Computed values

K2Cu9S6 (Pm)
functional: r2SCAN
volume: 17.0 Å³ per atom

L12 Pt3Zn
functional: r2SCAN
volume: 14.8 Å³ per atom
measured: volume 14.75 Å³/atom (diffraction)

BiICl2 (P2_1/m)
functional: vdW-DF3-opt2
volume: 29.1 Å³ per atom

Sb(PO4)F2 (P4/n)
functional: r2SCAN
volume: 16.4 Å³ per atom

rhombohedral lanthanum oxyfluoride
functional: r2SCAN
volume: 15.9 Å³ per atom
measured: volume 15.96 Å³/atom (diffraction)

Zr2N2Se (P-3m1)
functional: r2SCAN
volume: 15.4 Å³ per atom

CsSb4O6I (P6/mmm)
functional: vdW-DF3-opt2
volume: 23.6 Å³ per atom

LiPbP3O9 (P-1)
functional: HSE06
volume: 13.1 Å³ per atom
measured: volume 12.63 Å³/atom (diffraction)

TmPtSn (P-62m)
functional: r2SCAN
volume: 21.0 Å³ per atom

Ac6O8(O2) (P-1)
functional: r2SCAN
volume: 18.6 Å³ per atom

ZnPdCl4 (C2/c)
functional: r2SCAN
volume: 24.8 Å³ per atom

ThNF (R-3m)
functional: r²SCAN+rVV10
volume: 15.8 Å³ per atom

BiSbS3 (Pnma)
functional: r²SCAN+rVV10
volume: 24.8 Å³ per atom

RaBa3O4 (I-43m)
functional: r2SCAN
volume: 21.8 Å³ per atom

tantalum trioxide (Pm-3m)
functional: r2SCAN
volume: 15.1 Å³ per atom

KLaSiS4 (P21)
functional: r²SCAN+rVV10
volume: 25.4 Å³ per atom

TlBi2O2Cl5 (C2/m)
functional: HSE06+D3
volume: 22.2 Å³ per atom

NaBaAl4O6N (P63mc)
functional: r2SCAN
volume: 12.4 Å³ per atom

La3Fe2Si2Se (I4/mmm)
functional: r2SCAN
volume: 23.6 Å³ per atom

LaCu2P2 (P4/nmm)
functional: r2SCAN
volume: 16.8 Å³ per atom

rubidium hexaiodotellurate (Fm-3m)
functional: r²SCAN+rVV10
volume: 43.1 Å³ per atom

Cu4ZrS4 (P-42m)
functional: HSE06+D3
volume: 18.4 Å³ per atom

TlBi4O4Cl7 (Cc)
functional: HSE06+D3
volume: 20.4 Å³ per atom

La2O2BrCl (P4mm)
functional: r2SCAN
volume: 20.7 Å³ per atom

yttrium oxytelluride (I4/mmm)
functional: HSE06
volume: 19.1 Å³ per atom

Cu3Au-type TiPt3
functional: PBEsol
volume: 14.8 Å³ per atom
measured: volume 14.80 Å³/atom (diffraction)

Sc4C2PI (P-6m2)
functional: r²SCAN+rVV10
volume: 17.4 Å³ per atom

Y2TeS2 (Immm)
functional: r2SCAN
volume: 30.3 Å³ per atom

BaTh2Si6 (P6/mmm)
functional: r2SCAN
volume: 22.0 Å³ per atom

Li2PbZnO4 (Pmn2_1)
functional: r²SCAN+rVV10
volume: 12.0 Å³ per atom

CrW3O12 (P1), without spin polarization
functional: r²SCAN+rVV10
volume: 12.2 Å³ per atom

half-Heusler ZrPdPb
functional: r²SCAN+rVV10
volume: 22.0 Å³ per atom